Simulation summary

According to hybrid DFT (HSE06), a 2D sheet of CuBr (copper(I) bromide) has a calculated smallest direct gap of 3.251 eV.
At the GW (G0W0@PBE) level, Hf₃SiO₈ (#71) (biaxial ε∥ = -2.25%, (100) plane) shows a calculated smallest direct gap of 4.379 eV.
At the HSE06@PBE level, SiO₂ (silica) (#56) (biaxial ε∥ = +3%, (100) plane) shows a calculated smallest direct gap of 7.302 eV. Experimentally, unstrained SiO2 (P42/mnm) has an optical gap of 8.75 eV (single crystal, 290 K, optical absorption threshold).
At the hybrid DFT (HSE06) level, Ti₂PbBaO₆ (#25) (biaxial ε∥ = -1.6%, (010) plane) shows a calculated smallest direct gap of 3.360 eV.
According to PBE0@PBE, S (sulfur) (#152) has a calculated smallest direct gap of 3.866 eV.
At the hybrid DFT (HSE06) level, β-Li3PO4 (Pmn21) shows a calculated smallest direct gap of 8.056 eV. As measured, Li3PO4 (Pnma) has an optical gap of 8.37 eV (single crystal, 78 K, optical absorption edge at K = 100 cm-1).
At the r2SCAN+rVV10 level, InAgAsCl (#156) (biaxial ε∥ = +2%, (0001) plane) shows a calculated smallest direct gap of 0.683 eV.
According to DFT (PBE), a 2D sheet of Y₂S₃ (yttrium sulfide) (in the Y₂Se₃ lattice) has a calculated smallest direct gap of 2.767 eV.
According to PBE+D2, a sheet of InS has a calculated smallest direct gap of 2.327 eV.
At the GLLB-SC level, ordered Sn₀.₂Ge₀.₄Si₀.₄ (#8) shows a calculated smallest direct gap of 0.824 eV.
At the HSEsol level, SnHfZn₂N₄ (#7) (+1.5% strain applied along the [010] axis) shows a calculated smallest direct gap of 2.368 eV.
According to MS2, a 2D sheet of Sb₂Se₂Te has a calculated smallest direct gap of 1.028 eV.
According to DFT (PBE), a 2D sheet of PbMgO₂ (both in-plane lattice constants changed by -3%) has a calculated smallest direct gap of 3.317 eV.
At the HSE06@PBE level, SiC (silicon carbide) (#156) shows a calculated smallest direct gap of 3.936 eV. When SiC (3C, F-43m) is measured, the smallest direct gap is 6.0 eV (298 K).
According to HSE06@PBE, GeSi₂O₆ (#21) (biaxial ε∥ = -1%, (001) plane) has a calculated smallest direct gap of 6.745 eV.
At the DFT (PBEsol) level, bronze-phase titanium dioxide (under biaxial strain of +1.5% in the (100) plane, other dimensions fixed) shows a calculated smallest direct gap of 2.860 eV. As measured, unstrained TiO2 (anatase, I41/amd) has a smallest direct gap of 3.5 eV.
According to LDA (VWN), cubic perovskite rubidium germanium iodide (at p = 0.5 GPa) has a calculated smallest direct gap of 0.498 eV.
According to PW91, wurtzite cadmium selenide has a calculated smallest direct gap of 0.625 eV. When it is measured, the band gap is 1.74 eV (300 K).
According to LAK, InN (F-43m) (remark: doubtful: the gap is so narrow that the bands may be crossed or inverted) has a calculated smallest direct gap of 0.068 eV. As measured, InN (F-43m) has a band gap of 0.61 eV (zincblende, direct).
According to HSE06@PBE, NaLaZn2Cd2P4 (Pm) (+2% uniaxial strain along [010]) has a calculated smallest direct gap of 1.185 eV.
At the DFT (PBE) level, Ga₂AlN₃ (#156) shows a calculated smallest direct gap of 2.259 eV. In experiments on Ga2AlN3 (alloy, P63mc), the band gap is 4.09 eV (film, photoluminescence peak).
At the DFT (PBEsol) level, GaSc₂N₃ (#139) (-2.4% strain applied along the [001] axis) shows a calculated smallest direct gap of 0.357 eV.
At the rev-vdW-DF2 level, hexagonal GST-147 (biaxial ε∥ = -2%, (0001) plane) (remark: doubtful: the gap is so narrow that the bands may be crossed or inverted) shows a calculated smallest direct gap of 0.161 eV.
At the HSE06@PBE level, ordered Cd₀.₁₂₅Hg₀.₁₂₅Zn₀.₇₅S (#156) (+2.25% shear deformation between [11-20] and [1-100]) shows a calculated smallest direct gap of 1.799 eV.
According to DFT (r2SCAN), PtNa₂ (#194) has a calculated smallest direct gap of 0.438 eV.
At the GW (G0W0@PBE) level, β-GaS (P63/mmc) shows a calculated smallest direct gap of 2.780 eV. In the lab, it shows a smallest direct gap of 2.79 eV (powder, diffuse reflectance).
According to hybrid DFT (HSE06), AlBP₂ (#156) has a calculated smallest direct gap of 2.073 eV.
At the HSE06@PBE level, BiTeCl (bismuth tellurochloride) (#186) shows a calculated smallest direct gap of 1.718 eV. Measurements on it find a band gap of 0.77 eV (an absorption edge that doping may raise slightly, at 5 K, by infrared transmission, on thin flakes).
At the DFT (PBE) level, HfWO5 (Pm) (-1% biaxial strain in the (001) plane) shows a calculated smallest direct gap of 0.711 eV.
According to HSE06@PBE, ordered SrHf₀.₅Zr₀.₅O₃ (#124) (biaxial ε∥ = +1.5%, (001) plane) has a calculated smallest direct gap of 5.620 eV.
According to PBE+rVV10L, HfPtSe4 (P2/m) (+1% uniaxial strain along [001]) (remark: doubtful: the gap is so narrow that the bands may be crossed or inverted) has a calculated smallest direct gap of 0.539 eV.
At the DFT (PBE) level, ordered Ba₀.₅Sr₀.₅HfO₃ (#123) (under biaxial strain of +1.6% in the (110) plane, other dimensions fixed) shows a calculated smallest direct gap of 3.912 eV.